Relaxed structures from a DFT study of InAs (F-43m) with Hg on 3.12% of the In sites (5.6×10²⁰ cm⁻³); periodic array of neutral dopants, at the undoped r2SCAN+rVV10 lattice

They can include metastable forms, forms that only their symmetry keeps from distorting, and reference structures, such as a clean host or a free molecule. Many lattices were held, and may come from another functional.

A doped cell (32 As, 1 Hg and 31 In atoms), relaxed in r2SCAN on the undoped crystal's lattice:
64
Lattice="12.1647 0 0 0 12.1647 0 0 0 12.1647" pbc="T T T"
In 3.03 3.032 0.023
In 6.081 6.081 0.001
In 12.163 6.081 0.001
In 9.13 9.131 0.024
In 6.08 12.163 0.001
Hg 12.163 12.16 0.002
As 1.516 1.516 1.52
As 7.609 1.517 1.523
As 4.565 4.565 1.524
As 10.644 4.552 1.522
As 1.518 7.608 1.523
As 7.596 7.597 1.524
As 4.553 10.644 1.523
As 10.646 10.644 1.522
In 3.031 0.019 3.035
In 0.017 3.03 3.035
In 6.083 3.037 3.04
In 3.036 6.082 3.041
In 9.125 6.078 3.04
In 6.078 9.125 3.041
In 12.143 9.129 3.036
In 9.13 12.142 3.035
As 4.565 1.521 4.569
As 10.642 1.518 4.557
As 1.521 4.562 4.569
As 7.603 4.559 4.563
As 4.559 7.602 4.564
As 10.641 7.596 4.569
As 1.518 10.643 4.556
As 7.598 10.64 4.569
In 6.083 -0.001 6.084
In 3.036 3.035 6.089
In 9.125 3.037 6.083
In 0 6.08 6.084
In 6.081 6.081 6.084
In 3.036 9.126 6.083
In 9.126 9.125 6.088
In 12.163 12.163 6.084
As 1.518 1.517 7.613
As 7.597 1.521 7.602
As 4.56 4.559 7.606
As 10.642 4.565 7.602
As 1.52 7.597 7.601
As 7.602 7.602 7.606
As 4.566 10.642 7.6
As 10.644 10.644 7.613
In 9.131 0.018 9.135
In 6.078 3.036 9.13
In 12.143 3.031 9.135
In 3.036 6.078 9.129
In 9.125 6.083 9.13
In 0.018 9.13 9.135
In 6.082 9.125 9.129
In 3.032 12.142 9.134
As 4.552 1.518 10.648
As 1.517 4.552 10.647
As 7.598 4.563 10.646
As 4.564 7.597 10.645
As 10.643 7.609 10.648
As 1.518 10.643 10.649
As 7.609 10.643 10.647
As 10.646 1.515 10.65
In 9.131 3.029 12.148
In 3.031 9.129 12.149
